{"formula": "B1 Rh2", "sg": "#58", "case": "at 4 GPa", "xc": "PBEsol", "cell volume per atom [Å3/atom]": 11.6}
{"formula": "Cd1 Pb3 S5 Sn1", "sg": "#160", "xc": "PBEsol", "remark": "doubtful: the gap is so narrow that the bands may be inverted", "electron band mass [m0]": 0.14}
{"formula": "Cu4 Nb1 Ru1", "sg": "#216", "xc": "MS1", "cell volume per atom [Å3/atom]": 12.4}
{"formula": "WIr3Ni4", "sg": "I4/mmm", "xc": "MACE-MPA-0 (machine-learned potential)", "Hill shear modulus [GPa]": 114.0, "E_VRH [GPa]": 300.5, "elastic stiffness constant C11 [GPa]": 406.5, "elastic stiffness constant C12 [GPa]": 231.1, "elastic stiffness constant C13 [GPa]": 217.1, "elastic stiffness constant C33 [GPa]": 344.1}
{"formula": "Al1 Co1 Ni1 Ta1", "sg": "#216", "xc": "r2SCAN", "remark": "doubtful: a missing or small moment may come from starting with too little spin, or none", "a-axis length [Å]": 5.912, "theoretical density [g/cm³]": 10.46, "mean nearest-neighbour distance [Å]": 2.560}
{"formula": "Pd1 Pt1 S4", "sg": "#29", "xc": "PBEsol", "formation energy [eV atom⁻¹]": -0.23}
{"formula": "chalcopyrite AgInSe₂", "case": "+1% biaxial strain in the (110) plane, other dimensions held", "xc": "PBE0", "computed direct band gap [eV]": 1.553, "measured": "unstrained AgInSe2 (I-42d): band gap 1.24 eV (single crystal, 80 K, optical absorption edge)"}
{"formula": "C4 Nb1 V5", "sg": "#83", "xc": "SevenNet-l3i5 (machine-learned potential)", "cell volume per atom [Å3/atom]": 9.9}
{"formula": "O1 Ti6", "sg": "#162", "xc": "HSE06", "mean density of states in a window of roughly ±0.2 eV centred on EF [states/eV per atom]": 0.460}
{"formula": "Au1 Cu4 In3", "sg": "#156", "xc": "r2SCAN", "cell volume per atom [Å3/atom]": 17.2}
{"formula": "UReB3", "sg": "P63/mmc", "case": "+2.4% uniaxial strain along [11-20], other dimensions held", "xc": "MACE-MPA-0 (machine-learned potential)", "strain energy [meV atom⁻¹]": 10.83, "σ (uniaxial, tension positive) [GPa]": 12.39}
{"formula": "CrSbBi", "sg": "C2/m", "case": "on the lattice of MoSbBi", "xc": "r2SCAN+rVV10", "mean nearest-neighbour distance [Å]": 2.781, "average Cr-site bond length (13 nearest neighbors) [Å]": 2.859}
{"formula": "F6 In1 V1 Zn1", "sg": "#149", "case": "spins ferromagnetic", "xc": "PBEsol", "formation energy [eV atom⁻¹]": -2.36}
{"formula": "Cu4 Pt3", "sg": "#160", "case": "-1% biaxial strain in the (0001) plane", "xc": "PET-OMat-S (machine-learned potential)", "strain energy [meV atom⁻¹]": 3.004, "avg. in-plane stress (+ = tension) [GPa]": -3.624}
{"formula": "Bi4 S2 Se1", "sg": "#166", "xc": "HSE06", "mean density of states in a window of roughly ±0.2 eV centred on EF [states/eV per atom]": 0.109}
{"formula": "C6H12N2O4Sn", "sg": "C2/c", "xc": "r2SCAN+rVV10", "formation energy [eV atom⁻¹]": -0.51}